First-principles data

Compound; Symmetry; System; expt.; Theory; Remark; Result
monoclinic CdIn₂Se₂Te₂; #5; -; -; GGA-PBEsol; -; energy of formation -0.42 eV per atom
BaS2; I4/mcm; -; -; DD-r²SCANH; -; calculated smallest direct gap 3.174 eV
rhombohedral Se₆SnTi₂; #148; -; -; MS-PBEl; doubtful: it includes the strain energy of another functional's geometry; energy of formation -0.79 eV per atom
monoclinic Cs₃La₃S₅Te; #8; -; -; HSE; -; calculated band gap 3.22 eV
GaSiS; R-3m; -; -; optPBE-vdW; -; energy of formation -0.49 eV per atom
hexagonal AgAl₂CuO₄; #187; -; -; LDA+U; -; "lowest optical phonon at the zone centre (negative if imaginary) 59.39 cm⁻¹; mean electronic relative permittivity 5.362; long-wavelength refractive index (mean over directions) 2.316; birefringence (extraordinary less ordinary index) -0.163"
cubic NZr; -; -1.6% biaxial strain parallel to (111); unstrained NZr (Fm-3m): volume = 11.99 Å³/atom (diffraction); GGA-PBEsol; -; volume 11.6 Å³ per atom
tetragonal CMgScY₂; #123; -; -; HSE; -; lowest optical phonon at the zone centre (negative if imaginary) 122.0 cm⁻¹
tetragonal HK₂RbTe; #123; -; -; DD-r²SCANH; -; calculated smallest direct gap 4.688 eV
L21 MnRh₂Sn; -; -; -; HSE; without LO-TO splitting; top optical phonon 220 cm⁻¹
orthorhombic AuGeY₂; #38; -; -; DFT-LDA; doubtful: it includes the strain energy of another functional's geometry; energy of formation -0.93 eV per atom
SrMgZn2; R3m; -; -; optB88-vdW; -; "density of states within about 0.2 eV of the Fermi level 0.563 states/eV per atom; mean Fermi velocity 5.949 10⁵ m/s"